We ran r²SCAN on LaFeSi in P4/nmm (ε_[001] = -4.5%, uniaxial) and found that its near-Fermi-level density of states (DOS, window half-width ≈ 0.2 eV) is 0.886 states/eV per atom, its strain energy is 6.074 meV atom⁻¹ and its longitudinal stress in uniaxial tension (+) or compression (−) is -2.308 GPa. When TaSiC₂ in P3m1 is calculated with GGA-PBE, the near-Fermi-level density of states (DOS, window half-width ≈ 0.2 eV) is 0.493 states/eV per atom and the average Fermi velocity is 3.259 10⁵ m/s. We ran r²SCAN+SOC on Cd₂Bi in P6₃/mmc (at 6 GPa) (remark: doubtful) and found that its near-Fermi-level density of states (DOS, window half-width ≈ 0.2 eV) is 0.444 states/eV per atom. When TiNbCo₄ in F4̄3m (+1.2% biaxial strain parallel to (111)) is calculated with TPSS, the near-Fermi-level density of states (DOS, window half-width ≈ 0.2 eV) is 1.403 states/eV per atom, the spin polarisation in the vicinity of the Fermi level is -12.24 % and the maximum site-projected spin moment is 0.482 μ_B. When Cr3Si-type Mo₃Si is calculated with SCAN (remark: doubtful), the near-Fermi-level density of states (DOS, window half-width ≈ 0.2 eV) is 0.412 states/eV per atom. We ran LAK on Ga2Se2Te in R3m and found that its near-Fermi-level density of states (DOS, window half-width ≈ 0.2 eV) is 0.253 states/eV per atom. When CdSbBiS in P4/nmm (at 3 GPa) is calculated with LAK, the near-Fermi-level density of states (DOS, window half-width ≈ 0.2 eV) is 0.106 states/eV per atom. When ThP2 in P4/nmm (on the lattice of ThAs2) is calculated with r²SCAN, the near-Fermi-level density of states (DOS, window half-width ≈ 0.2 eV) is 0.356 states/eV per atom. When ZrWN in P3m1 (keeping the ZrWC lattice) is calculated with LDA, the near-Fermi-level density of states (DOS, window half-width ≈ 0.2 eV) is 0.405 states/eV per atom and the average Fermi velocity is 5.595 10⁵ m/s. When Pt₃Sb in I4/mmm is calculated with GGA-PBE (remark: doubtful), the near-Fermi-level density of states (DOS, window half-width ≈ 0.2 eV) is 0.185 states/eV per atom. When In2AlP2Sb in P3m1 is calculated with r²SCAN, the near-Fermi-level density of states (DOS, window half-width ≈ 0.2 eV) is 0.017 states/eV per atom. We ran r²SCAN on AuCuSn₂ in Pmma (under +1.5% shear between [100] and [001]) and found that its near-Fermi-level density of states (DOS, window half-width ≈ 0.2 eV) is 0.330 states/eV per atom. We ran r²SCAN+rVV10 on Co₂TiAl₄ in Cm and found that its near-Fermi-level density of states (DOS, window half-width ≈ 0.2 eV) is 0.555 states/eV per atom. When Bi₂IrCoO₆ in P4mm is calculated with r²SCAN, the near-Fermi-level density of states (DOS, window half-width ≈ 0.2 eV) is 0.539 states/eV per atom, the spin polarisation in the vicinity of the Fermi level is -84.83 % and the maximum site-projected spin moment is 2.674 μ_B. We ran RPBE on ordered Ge₀.₂₅Si₀.₇₅C in Pm and found that its near-Fermi-level density of states (DOS, window half-width ≈ 0.2 eV) is 0.269 states/eV per atom. We ran WC on Pt₃Cu in Pmmm and found that its near-Fermi-level density of states (DOS, window half-width ≈ 0.2 eV) is 1.392 states/eV per atom and its average Fermi velocity is 2.649 10⁵ m/s. When PbMn₄SeTe₄ in R3m is calculated with r²SCAN, the near-Fermi-level density of states (DOS, window half-width ≈ 0.2 eV) is 0.148 states/eV per atom, the spin polarisation in the vicinity of the Fermi level is -65.94 % and the maximum site-projected spin moment is 4.490 μ_B. When SnMoS₄ in P2/m is calculated with r²SCAN+rVV10, the near-Fermi-level density of states (DOS, window half-width ≈ 0.2 eV) is 0.383 states/eV per atom. We ran RPBE on TiNbSiGe in Pmm2 ((001)-plane biaxial strain: +2%, cell clamped out of plane) and found that its near-Fermi-level density of states (DOS, window half-width ≈ 0.2 eV) is 0.572 states/eV per atom. We ran SCAN on VNbCN in P3m1 (-3% biaxial strain parallel to (0001)) and found that its near-Fermi-level density of states (DOS, window half-width ≈ 0.2 eV) is 0.431 states/eV per atom, its average Fermi velocity is 3.780 10⁵ m/s, its strain energy is 41.54 meV atom⁻¹ and its direction-averaged in-plane stress σip (positive for tension) is -23.88 GPa. We ran GGA-PBEsol on Ti₂Ta₂NbCo₅ in P4/mmm (+3% biaxial strain parallel to (110)) and found that its near-Fermi-level density of states (DOS, window half-width ≈ 0.2 eV) is 1.077 states/eV per atom and its direction-averaged in-plane stress σip (positive for tension) is 4.534 GPa. We ran r²SCAN on CoNiSi₄ in P4/mmm (ε_[001] = +2%, uniaxial) and found that its near-Fermi-level density of states (DOS, window half-width ≈ 0.2 eV) is 0.189 states/eV per atom. When PbSi₄Ge₅ in Imm2 is calculated with GGA-PBE (remark: doubtful), the near-Fermi-level density of states (DOS, window half-width ≈ 0.2 eV) is 0.049 states/eV per atom. When MnHg₂Ga₂ in Fmmm is calculated with vdW-DF-C09 (remark: not the ground state), the near-Fermi-level density of states (DOS, window half-width ≈ 0.2 eV) is 0.528 states/eV per atom, the spin polarisation in the vicinity of the Fermi level is -88.11 % and the maximum site-projected spin moment is 1.253 μ_B. We ran WC on Au₂Ag₂In in P3m1 and found that its near-Fermi-level density of states (DOS, window half-width ≈ 0.2 eV) is 0.292 states/eV per atom. We ran WC on TiFeO3 in R3c (on the lattice of ScFeO3) and found that its near-Fermi-level density of states (DOS, window half-width ≈ 0.2 eV) is 0.465 states/eV per atom, its spin polarisation in the vicinity of the Fermi level is -100 % and its maximum site-projected spin moment is 3.307 μ_B. In experiments on unstrained TiFeO3 (ilmenite, R-3), the ordered moment is 4 μB (for Fe). We ran GGA-PBE on RuNiCu₃ in I4mm and found that its near-Fermi-level density of states (DOS, window half-width ≈ 0.2 eV) is 1.017 states/eV per atom, its Drude ħω_p (rms average over x, y and z) is 5.036 eV, its intraband plasma energy for polarisation parallel to the basal plane is 5.696 eV, its free-carrier plasma energy in the c direction is 3.344 eV, its direction-averaged ρλ is 7.527 10⁻¹⁶ Ω m² and its in-plane ρλ product is 5.768 10⁻¹⁶ Ω m². When L10 NiFe in P4/mmm is calculated with LDA, the near-Fermi-level density of states (DOS, window half-width ≈ 0.2 eV) is 0.705 states/eV per atom, the spin polarisation in the vicinity of the Fermi level is -30.77 % and the maximum site-projected spin moment is 2.524 μ_B. Experiment gives NiFe (alloy, Fm-3m) an ordered moment of 2.6 μB (for Fe, neutron diffuse scattering). When rock-salt ZrC in Fm3̄m is calculated with PBEsol+SOC, the near-Fermi-level density of states (DOS, window half-width ≈ 0.2 eV) is 0.152 states/eV per atom and the average Fermi velocity is 5.351 10⁵ m/s. When L12 TaCo₃ in Pm3̄m (-1.5% biaxial strain parallel to (110)) is calculated with optB88-vdW, the near-Fermi-level density of states (DOS, window half-width ≈ 0.2 eV) is 0.994 states/eV per atom, the average Fermi velocity is 2.568 10⁵ m/s, the strain energy is 8.552 meV atom⁻¹ and the direction-averaged in-plane stress σip (positive for tension) is -8.361 GPa. We ran PBE+SOC on theta-TaN (+1.5% biaxial strain parallel to (0001)) and found that its near-Fermi-level density of states (DOS, window half-width ≈ 0.2 eV) is 0.023 states/eV per atom. When Ag3Sb in Pm-3m (at 5 GPa) is calculated with GGA-PBEsol, the near-Fermi-level density of states (DOS, window half-width ≈ 0.2 eV) is 0.280 states/eV per atom.